1. Se (space group Pbam): DFT-LDA volume per atom 22.4 Å³/atom; vs experiment: Se (P21/c): volume = 30.13 Å³/atom (diffraction)
2. orthorhombic Li$_{6}$SbPTe$_{8}$ (space group Amm2): PET-OMat-S (machine-learned potential) formation enthalpy -0.47 eV per atom
3. In2GaAsSb2 (space group P3m1): r2SCAN+D4 volume per atom 30.5 Å³/atom
4. RuNi3Si8 (space group C2/m): r2SCAN+rVV10 volume per atom 13.3 Å³/atom
5. orthorhombic AlGaNSb (space group Pmm2): DFT (PBE) density 5.047 g/cm^3, nearest-neighbor distance averaged over all atoms 2.154 Å, unit-cell parameter a 3.171 Å, b 4.111 Å, c-axis lattice parameter 5.866 Å, mean distance between the antimony site and the 4 closest atoms 2.814 Å
6. nickeline (nickel arsenide) (space group P6$_{3}$/mmc), in the MnAs lattice: DFT-LDA DOS within ~0.2 eV of E$_{F}$ 0.524 states/eV per atom, mean magnitude of the group velocity on the Fermi surface 5.954 10⁵ m/s, maximum spin magnetic moment on a single atom 0.000 Bohr magnetons
7. trigonal ordered Ge$_{0.25}$Si$_{0.75}$O$_{2}$ (space group P312): WC (remark: doubtful: it includes the strain energy of another functional's geometry) formation enthalpy -2.35 eV per atom
8. cubic Sr$_{2}$MgReO$_{6}$ (strontium magnesium rhenium oxide) (space group Fm-3m), applied [001]–[110] shear of +3.6%: DFT (PBE) magnetic moment 0.10 μB/atom
9. chalcopyrite magnesium silicon nitride: RPBE calculated direct gap E$_{g}$,dir 3.772 eV; vs experiment: MgSiN2 (Pna21): smallest direct gap = 6.35 eV (film, optical transmittance)
10. Cu4MgPb (space group P-6m2), at 10 GPa: DFT (PBE) volume per atom 14.4 Å³/atom
11. η-Hf$_{3}$N$_{2}$ (space group R-3m), uniaxial [0001] strain of +1%: RPBE volume per atom 14.4 Å³/atom
12. hexagonal mercuric sulfide (space group P6$_{3}$mc): SevenNet-0+D3(BJ) (machine-learned potential) volume per atom 26.0 Å³/atom; vs experiment: HgS (F-43m): volume = 25.05 Å³/atom (diffraction)